Computed values

- HfPtSe3Te, P dopant on a Te site (next to 1 Hf and 2 Pt) in a sheet, P doping level: 16.7%: revPBE (remark: doubtful) work function φ 4.89 eV
- orthorhombic BaCl2 [Pnma], Te dopant on a Cl site (12-fold site), Te doping level: 6.25%: DFT (PBEsol) net magnetic moment of the simulation cell (spin only) 1 μ_B, max. atomic spin moment ms 0.324 μ_B
- HfZr2Ni3Al3 [Amm2]: DFT-LDA calculated band gap Eg 0.00 eV
- NbCo2Al [P4/mmm]: PET-OMat-S (machine-learned potential) min. optical phonon freq. at Γ (imag. as negative) 160.9 cm^-1
- HfVO4, (010) film, thickness ≈ 13 Å, indexed as {110} in the underlying tetragonal cell: DFT (PBEsol) net spin moment 0.17 Bohr magnetons per atom
- rutile HfO2 [P4_2/mnm]: HSE06@PBE calculated band gap Eg 5.84 eV [measured: HfO2 (monoclinic, P21/c): band gap = 5.8 eV]
- InGa3Al2N6 [Cm], neutral Al vacancy (site 1 of 2), 36-atom cell: DFT (PBEsol) average outward displacement of the defect's nearest neighbors 0.296 Å, maximum host-atom displacement 0.345 Å
- Nb2WMoS8 [P-6m2], Br dopant on a S site (site 1 of 4), 1 of 24 replaced: r2SCAN meta-GGA (remark: doubtful) density of states N(E) averaged over approximately EF ± 0.4 eV 0.318 states/eV per atom
- Li2AgBr3 [C2/m], (010) surface, 12.0 Å slab: PBE0@PBE calculated minimum direct band gap 4.761 eV
- zinc blende CdSe [F-43m], (110) surface, 13.2 Å slab: WC calculated minimum direct band gap 1.065 eV [measured: bulk CdSe (zincblende, F-43m): band gap = 1.7 eV (300 K)]
- BiSbSe2Te [R3m], sheet, 2 layers: r2SCAN+D3(BJ) mean NN distance 2.898 Å, thickness t measured between outermost atomic centres 17.12 Å, average interlayer distance d 9.919 Å
- CuI [P3m1], sheet, 3 layers: PBE+D3(BJ) cleavage energy Ecl 0.34 J m-2
- Ge2Sc2Se5 [P-3m1], sheet, 2 layers: rev-vdW-DF2 mean NN distance 2.717 Å, thickness t measured between outermost atomic centres 28.75 Å, average interlayer distance d 15.95 Å
- TiCuAl4 [Amm2], (010) surface, 3.9 Å slab: SevenNet-l3i5 (machine-learned potential) specific surface energy 1.28 J m-2
- ScRh3B [Pm-3m], neutral Rh-on-Sc antisite, 40-atom cell: rSCAN (remark: doubtful) density of states N(E) averaged over approximately EF ± 0.4 eV 0.770 states/eV per atom
- Al2InB3Sb6 [Cm]: DFT (PBEsol) density of states N(E) averaged over approximately EF ± 0.4 eV 0.143 states/eV per atom
- MnPBr [Pca2_1]: DFT (PBE) (remark: not the ground state) a-axis lattice constant 5.838 Å, b 6.072 Å, lattice parameter c 5.773 Å, theoretical density 5.382 g/cm^3, mean NN distance 2.355 Å, shortest interatomic distance d_min 2.242 Å
- zinc blende AlAs: PBE+D3 calculated band gap Eg 1.53 eV [measured: band gap = 2.15 eV (zinc blende, 300 K, indirect)]
- MgZnO2 [Cm], Cu substituting for Zn (site 3 of 3), 16.7% Cu: r2SCAN meta-GGA net magnetic moment of the simulation cell (spin only) 0.999 μ_B, max. atomic spin moment ms 0.666 μ_B
- In3Al4P3As4 [R3m], Si substituting for P (site 3 of 3), 1 in 12: DFT (PBE) (remark: doubtful: it includes the strain energy of another functional's geometry) substitution energy E_sub 1.79 eV
- PtPdS4 [P2/m]: DFT-LDA (remark: doubtful: it includes the strain energy of another functional's geometry) enthalpy of formation -0.47 eV per atom
- AlP [I-4m2], Pb substituting for Al, under -0.8% of biaxial strain in the (001) plane, 6.25% Pb: B3LYP calculated widest gap in the density of states around EF 1.500 eV, calculated occupied-unoccupied gap 0.000 eV [measured: undoped AlP (zincblende, F-43m): band gap = 2.41 eV (298 K, indirect)]
- SrVN2 [P2_1/c], (010) surface, 11.0 Å slab: HSE06 hybrid DFT calculated band gap Eg 0.00 eV
- t-Te, substitutional As atom, 1 of 27 replaced: PBE+D3(BJ) a-axis lattice constant 4.390 Å, lattice parameter c 5.731 Å, average distance from the dopant site to its 2 nearest neighbors 2.710 Å, relative change in mean atomic volume -2.104 %
- zinc-blende CdTe [F-43m], (110) surface, 4.7 Å film: PET-OMat-S (machine-learned potential) specific surface energy 0.16 J m-2
- Pb3S2Se [Imm2], (100) surface, 8.6 Å film: WC calculated minimum direct band gap 1.215 eV
- CuAlSiSe4 [I-4], neutral antisite Cu on the Si sublattice, 35-site supercell, all Δμ = 0 relative to the elemental phases: PET-OMat-S (machine-learned potential) E_f 2.00 eV
- W3MoSe8 [P-6m2], I dopant on a Se site (site 2 of 4), 1 of 32 replaced: r2SCAN meta-GGA (remark: doubtful: it includes the strain energy of another functional's geometry) substitution energy E_sub 2.20 eV
- Cs2SeBr6 [Fm-3m]: SCAN calculated band gap Eg 2.09 eV
- Ta4MoS10 [Cm], sheet, 1-layer-thick film: PBE+D3(BJ) density of states N(E) averaged over approximately EF ± 0.2 eV 0.498 states/eV per atom
- h-TiAl2: DFT (PBE) a-axis lattice constant 3.936 Å, b 12.17 Å, lattice parameter c 3.999 Å [measured: a = 3.959, b = 12.094, c = 4.032 Å (diffraction, on the paper's own axes)]
- carobbiite (KF): r2SCAN meta-GGA (remark: doubtful: it includes the strain energy of another functional's geometry) enthalpy of formation -2.94 eV per atom [measured: formation enthalpy = -567 kJ/mol (298.15 K, National Bureau of Standards evaluated thermochemical data)]